DFT results

Pt2Pd9Cu (P4/mmm), neutral Cu-on-Pt antisite, 48-atom cell
functional: GGA-PBEsol
near-Fermi-level density of states (DOS, window half-width ≈ 0.4 eV): 1.480 states/eV per atom

(100)-oriented VWMoGe₆ surface (Fmm2), 4.6 Å film
functional: r2SCAN+rVV10
near-Fermi-level density of states (DOS, window half-width ≈ 0.2 eV): 0.601 states/eV per atom

SnGe₆STe₆ (Cm), neutral Ge vacancy (site 3 of 6), 42-atom cell
functional: HSE
theoretical largest energy gap near the Fermi level: 0.568 eV
theoretical energy gap between occupied and unoccupied states: 0.000 eV

trirutile MgBi₂O₆, Ir atom occupying a Bi lattice site, 1 in 8
functional: HSE
theoretical largest energy gap near the Fermi level: 0.856 eV
theoretical energy gap between occupied and unoccupied states: 0.856 eV
total spin magnetic moment of the cell: 2 Bohr magnetons
largest local spin magnetic moment μ_spin: 1.006 Bohr magnetons
experiment: undoped MgBi2O6 (P42/mnm): optical gap 1.61 eV (diffuse reflectance)

BaSbO₂Cl (Cmcm)
functional: HSE
theoretical band gap: 3.96 eV

NiO₂ (nickel(IV) oxide) (P6₃mc), nanosheet, 2 layers
functional: HSEsol
electron affinity: 6.92 eV

(100)-oriented CaPd₂GaGe surface (P4/nmm), 6.2 Å film
functional: GGA-PBEsol
near-Fermi-level density of states (DOS, window half-width ≈ 0.2 eV): 0.669 states/eV per atom

Mn₂V₂Cr₃Ru (Pmmm)
functional: SevenNet-l3i5 (machine-learned potential)
Debye temperature from elastic constants: 399.5 K

Si₂GeSn (R3̄m), Co atom occupying a Si lattice site (next to 3 Ge and 1 Sn), 1 in 16
functional: optB88-vdW
remark: doubtful: it includes the strain energy of another functional's geometry
ΔE_sub: 1.10 eV

Ag4ZnIn2 (C2/m), (001) surface, 14.6 Å film
functional: HSE12s
remark: doubtful: it includes the strain energy of another functional's geometry
γ_surf: 0.54 J/m^2

In₃Ga₃SeTe₅ (Cm), Pb atom occupying a Ga lattice site (site 2 of 3), 1 in 9
functional: r2SCAN+rVV10
remark: doubtful: it includes the strain energy of another functional's geometry
ΔE_sub: 1.17 eV

WMoRu₄Ir₂ (Amm2), neutral Ru vacancy (site 2 of 3), 32-atom cell
functional: HSE
near-Fermi-level density of states (DOS, window half-width ≈ 0.4 eV): 0.454 states/eV per atom

zinc-blende gallium(III) antimonide (F4̄3m), Cl atom occupying a Sb lattice site, 1 in 16
functional: B3PW91
theoretical largest energy gap near the Fermi level: 0.228 eV
theoretical energy gap between occupied and unoccupied states: 0.000 eV
experiment: undoped GaSb (zincblende, F-43m): band gap 0.81 eV (4 K)

BaAuO2 (R-3m), (11-20) surface, 10.4 Å film
functional: SG4
work function φ: 4.26 eV

Hg5ZnS3Se3 (P3m1), Sb substituting for S (site 3 of 3), 1 in 9
functional: mBEEF
remark: doubtful: it includes the strain energy of another functional's geometry
ΔE_sub: 1.60 eV

Nb₃Mo₂Ru, (010)-oriented film, about 14 Å thick ({110} on the underlying cubic axes), with Co for the outermost Ru
functional: HSE
magnetic moment: 0.10 Bohr magnetons per atom

(101̄0)-oriented TiTaAl surface (P6₃/mmc), 7.9 Å film
functional: GGA-PBEsol
work function φ: 3.97 eV

Ba₂Pt₃PdGe₄ (P4̄m2), neutral Ba vacancy, 30-atom cell, from the pure elements
functional: r²SCAN
E_form: 3.73 eV

CsRb2I3Br6 (C2/m)
functional: PET-OMat-S (machine-learned potential)
formation energy per atom: -1.11 eV per atom

Cd₄Zn₂Se₅Te (P3m1), P atom occupying a Se lattice site (site 2 of 5), 1 in 15
functional: HSE
ΔE_sub: 2.37 eV

Ag₂GeS₂Te (Imm2)
functional: HISS
theoretical smallest direct gap: 1.391 eV
orientationally averaged effective hole mass (harmonic average): 0.319 m₀

LaPtAs (P6₃/mmc), Al atom occupying a Pt lattice site, 1 in 8
functional: MS-PBEl
remark: doubtful: it includes the strain energy of another functional's geometry
ΔE_sub: 1.91 eV

(101̄0)-oriented Hf₆PdGa₂ surface (P6̄2m), 6.7 Å film
functional: SevenNet-l3i5 (machine-learned potential)
γ_surf: 1.32 J/m^2

ilmenite zinc tin trioxide, Pt atom occupying a Zn lattice site, 1 in 8
functional: r2SCANh
remark: doubtful: the cell isn't fully relaxed
theoretical largest energy gap near the Fermi level: 1.220 eV
theoretical energy gap between occupied and unoccupied states: 1.220 eV
experiment: undoped ZnSnO3 (R-3): band gap 3.7 eV (powder, optical absorption)